First-principles data

| compound | space group | system | experiment | theory | remark | result |
|---|---|---|---|---|---|---|
| Pd₃Ge | I4/mcm | - | - | r2SCAN | - | basal-plane resistivity due to electron-phonon scattering at room temperature 38.18 μΩ·cm; c-axis resistivity due to electron-phonon scattering at room temperature 46.93 μΩ·cm; electron-phonon mass enhancement parameter λ 0.216; electron mean free path at room temperature 13.70 nm |
| IrO₂ | P4₂/mnm | -2% uniaxial strain along [100] | - | WC | - | electronic density of states near the Fermi level (within about 0.2 eV) 0.483 states/eV per atom |
| Y4Pt3Pd | P4/mmm | - | - | PBEsol | - | electronic density of states near the Fermi level (within about 0.2 eV) 0.577 states/eV per atom; isotropic shear modulus μ (Hill approximation) 39.12 GPa; Hill-averaged Young's modulus 105.6 GPa; elastic tensor component C11 171.4 GPa; elastic tensor component C12 88.59 GPa; elastic tensor component C13 91.32 GPa |
| SnPb₃F₄Br₄ | Cm | +1.6% uniaxial strain along [010], other dimensions held | - | GW (G0W0@r2SCAN) | - | theoretical smallest direct gap 3.764 eV |
| Ti₂RuRh | Fm-3m | - | - | M06-SX | - | electronic density of states near the Fermi level (within about 0.2 eV) 0.440 states/eV per atom; average Fermi velocity 5.409 10⁵ m/s |
| Ta3GeC | Cmcm | - | - | r2SCAN | - | ΔEf -0.59 eV per atom |
| Si₂Ge₃ | R3m | - | Si0.4Ge0.6 (alloy, amorphous): optical gap 1.53 eV (film, hydrogenated (about 10 at.% H), E04 gap (absorption 10^4 cm-1), photothermal deflection spectroscopy) | HSE12 | - | theoretical Eg 1.27 eV |
| P | Amm2 | - | P (Cmce): electron mobility 220 cm²/(V s) (polycrystal, 295 K, Hall mobility, Hall effect); P (black, Cmce): hole mobility 400 cm²/(V s) (polycrystal, 300 K, Hall mobility) | PBEsol on HSE06 bands + SOC | - | 300 K electron mobility averaged over x, y and z 165.9 cm² V⁻¹ s⁻¹; average electron mobility in the strained plane at room temperature 172.4 cm² V⁻¹ s⁻¹; out-of-plane electron mobility at room temperature under in-plane strain 153.0 cm² V⁻¹ s⁻¹; hole mobility μh at room temperature (averaged over directions) 87.44 cm² V⁻¹ s⁻¹; average hole drift mobility in the plane of strain at room temperature 79.37 cm² V⁻¹ s⁻¹; hole mobility μ⊥ at room temperature (perpendicular to the strain plane) 103.6 cm² V⁻¹ s⁻¹ |
| Al₂PSb | R3m | - | - | PBEsol | - | ΔEf -0.27 eV per atom |
| Al₄P₂AsSb | Amm2 | +1.5% biaxial strain in the (001) plane | - | PBEsol on HSE06 bands + SOC | - | 300 K electron mobility averaged over x, y and z 593.9 cm² V⁻¹ s⁻¹; average electron mobility in the strained plane at room temperature 504.4 cm² V⁻¹ s⁻¹; out-of-plane electron mobility at room temperature under in-plane strain 772.9 cm² V⁻¹ s⁻¹; hole mobility μh at room temperature (averaged over directions) 331.4 cm² V⁻¹ s⁻¹; average hole drift mobility in the plane of strain at room temperature 393.1 cm² V⁻¹ s⁻¹; hole mobility μ⊥ at room temperature (perpendicular to the strain plane) 208.0 cm² V⁻¹ s⁻¹ |
| InGaAl₃Sb₅ | R3m | - | - | r2SCAN | without LO-TO splitting | maximum zone-center phonon frequency (no LO-TO splitting) 327 cm⁻¹ |
| Rh₆CuNiAl₄ | I4/mmm | - | - | HSE06 | - | ΔEf -0.96 eV per atom |
| PdIn | P6/mmm | - | - | CHGNet 0.3.0 (machine-learned potential) | - | ΔE relative to P213 15.44 meV/atom |
| Pb₂HfSnO₆ | R3 | - | - | PBEsol | - | ΔEf -1.99 eV per atom |
| Si₃C | P-4m2 | +0.8% biaxial strain in the (001) plane | - | PBEsol | - | electronic density of states near the Fermi level (within about 0.2 eV) 0.139 states/eV per atom; ab-plane unscreened plasma frequency 2.007 eV; ρ0λ within the basal plane 57.90 10⁻¹⁶ Ω m²; E(ε) − E(0) 1.076 meV/atom; avg. in-plane stress (+ = tension) 1.657 GPa |
| Al4PAs3 | Pmm2 | - | - | PET-OMat-S (machine-learned potential) | - | lowest zone-center optical phonon frequency (negative if imaginary) 86.59 cm⁻¹; direction-averaged lattice contribution to the thermal conductivity at room temperature 44.06 W m⁻¹ K⁻¹; average lattice thermal conductivity of the isotopically pure crystal at room temperature 44.06 W m⁻¹ K⁻¹ |
| B2 YRh | Pm-3m | - | - | LDA+SOC | - | electronic density of states near the Fermi level (within about 0.2 eV) 0.525 states/eV per atom; average Fermi velocity 4.720 10⁵ m/s |
| MgBi₂F₈ | C2/m | - | - | HSE06 | - | lowest zone-center optical phonon frequency (negative if imaginary) 85.34 cm⁻¹ |
| Zr2Ir | I4/mcm | - | - | LDA | - | electronic density of states near the Fermi level (within about 0.2 eV) 1.198 states/eV per atom |
| SnHfO4 | Pmmm | - | - | MACE-MPA-0+D3(BJ) (machine-learned potential) | - | lowest zone-center optical phonon frequency (negative if imaginary) 60.11 cm⁻¹ |
| CaC2-type BaO₂ | - | -3% biaxial strain in the (110) plane | - | evGW0@r2SCAN | - | theoretical smallest direct gap 4.118 eV |
| Cs₂Pb₂I₂Cl₃Br | Amm2 | +5.4% shear strain between [100] and [001] | - | WC | - | theoretical smallest direct gap 1.684 eV |
| ScCoFeGe₂ | I-4m2 | -0.75% biaxial strain in the (001) plane | - | MACE-MPA-0 (machine-learned potential) | - | volume 14.8 Å³ per atom |
| InAlGa₂As₄ | Amm2 | - | - | mBEEF | - | volume 24.2 Å³ per atom |